Calculated properties

Crystal & Symmetry & Method & MLIP-relaxed volume (no DFT relaxation) [Å³/atom] & MLFF formation energy E$_{form}$ of the MLFF-optimised structure without DFT re-optimisation [eV atom⁻¹] & MLIP energy above competing phases (MLIP-relaxed structure, no DFT relaxation) [meV atom⁻¹] & measured \\
\hline
strontium yttrium titanium oxide (SrY$_2$TiO$_6$) & R3 & a learned potential, on a structure that the potential relaxed and DFT didn't & 13.18 & -3.621 & 110 & - \\
NaLu$_2$HF$_6$ & P$\bar{6}$ & a learned potential, on a structure that the potential relaxed and DFT didn't & 11.72 & -3.621 & 33 & - \\
LiTlTiO4 & Imma & a learned potential, on a structure that the potential relaxed and DFT didn't & 11.57 & -2.151 & 89 & - \\
niobium boride (NbB$_3$) & R$\bar{3}$m & a learned potential, on a structure that the potential relaxed and DFT didn't & 8.82 & -0.440 & 134 & - \\
scandium phosphide (Sc$_7$P$_9$) & R3m & a learned potential, on a structure that the potential relaxed and DFT didn't & 18.44 & -1.317 & 114 & - \\
Li4GeO5 & P21 & a learned potential, on a structure that the potential relaxed and DFT didn't & 10.10 & -1.960 & 100 & - \\
TeSeO$_6$ & R$\bar{3}$ & a learned potential, on a structure that the potential relaxed and DFT didn't & 10.02 & -0.635 & 168 & - \\
nickel molybdenum oxide (Ni$_3$MoO$_6$) & C2/m & a learned potential, on a structure that the potential relaxed and DFT didn't & 10.27 & -1.414 & 154 & - \\
Ni-Pd-Cu-Sn compound Ni$_3$Pd$_7$CuSn & P4mm & a learned potential, on a structure that the potential relaxed and DFT didn't & 13.79 & -0.208 & 31 & - \\
RbMnF5 & P4/mmm & a learned potential, on a structure that the potential relaxed and DFT didn't & 16.28 & -2.632 & 60 & - \\
RbLi4AlO4 & I-4 & a learned potential, on a structure that the potential relaxed and DFT didn't & 11.22 & -2.328 & 95 & - \\
potassium bismuth iron oxide (KBi$_2$FeO$_6$) & P2$_1$ & a learned potential, on a structure that the potential relaxed and DFT didn't & 13.09 & -1.326 & 39 & - \\
Pb2TiTcO6 & C2/m & a learned potential, on a structure that the potential relaxed and DFT didn't & 12.20 & -1.896 & 27 & - \\
LiMnO$_2$ (lithium manganese(III) oxide) & Cm & a learned potential, on a structure that the potential relaxed and DFT didn't & 9.85 & -2.168 & 38 & LiMnO2 (Pmmn): volume = 9.23 Å³/atom (diffraction), formation enthalpy = -839.4 kJ/mol (powder, 300 K) \\
Li$_{14}$Si$_3$O$_{13}$ & P1 & a learned potential, on a structure that the potential relaxed and DFT didn't & 9.16 & -2.558 & 66 & - \\
ScBC2 & Pbam & a learned potential, on a structure that the potential relaxed and DFT didn't & 8.76 & -0.288 & 228 & - \\
Li3VO4 & I-42m & a learned potential, on a structure that the potential relaxed and DFT didn't & 10.44 & -2.508 & 19 & Li3VO4 (Pmn21): volume = 10.65 Å³/atom (diffraction) \\
Lu7Cr5O18 & P21/c & a learned potential, on a structure that the potential relaxed and DFT didn't & 10.95 & -3.302 & 37 & - \\
gadolinium titanium oxide (Gd$_3$TiO$_6$) & Cmc2$_1$ & a learned potential, on a structure that the potential relaxed and DFT didn't & 13.79 & -3.582 & 81 & - \\
Li$_3$CoGeO$_5$ & Cm & a learned potential, on a structure that the potential relaxed and DFT didn't & 8.00 & -2.018 & 65 & - \\
Pt-In compound Pt$_3$In$_4$ & C2/m & a learned potential, on a structure that the potential relaxed and DFT didn't & 20.14 & -0.446 & 94 & - \\
Li9Ge2 & P-1 & a learned potential, on a structure that the potential relaxed and DFT didn't & 15.60 & -0.287 & 18 & - \\
sodium calcium nitride (NaCaN) & F$\bar{4}$3m & a learned potential, on a structure that the potential relaxed and DFT didn't & 16.35 & -0.376 & 101 & - \\
Cs3K2Fe2F9 & Imm2 & a learned potential, on a structure that the potential relaxed and DFT didn't & 18.40 & -2.776 & 57 & - \\
VO$_2$ (vanadium dioxide) & Pmma & a learned potential, on a structure that the potential relaxed and DFT didn't & 24.29 & -2.334 & 152 & V2O4 (P21/c): formation enthalpy = -344 kcal/mol (298 K); VO2 (P21/c): volume = 9.84 Å³/atom (diffraction) \\
Ba$_2$BiO$_3$Br & P2$_1$/c & a learned potential, on a structure that the potential relaxed and DFT didn't & 22.69 & -2.296 & 72 & - \\
niobium iridium carbide (Nb$_2$IrC) & P6$_3$/mmc & a learned potential, on a structure that the potential relaxed and DFT didn't & 13.75 & -0.533 & 138 & - \\
lithium osmium oxide (LiOsO$_4$) & P$\bar{1}$ & a learned potential, on a structure that the potential relaxed and DFT didn't & 10.44 & -1.219 & 52 & - \\
lead bismuth iron sulfide (PbBiFeS$_4$) & P1 & a learned potential, on a structure that the potential relaxed and DFT didn't & 23.44 & -0.353 & 124 & - \\
lead manganese niobium oxide (Pb$_2$MnNbO$_6$) & Cm & a learned potential, on a structure that the potential relaxed and DFT didn't & 12.82 & -1.990 & 31 & - \\
Li$_4$SiO$_4$ (tetralithium orthosilicate) & Cm & a learned potential, on a structure that the potential relaxed and DFT didn't & 9.02 & -2.635 & 46 & Li4SiO4 (P21/m): formation enthalpy = -552.5 kcal/mol (298 K, crystalline, from the elements) \\
Tm-Zr-Al compound Tm$_3$ZrAl$_3$ & P$\bar{6}$m2 & a learned potential, on a structure that the potential relaxed and DFT didn't & 21.88 & -0.290 & 116 & - \\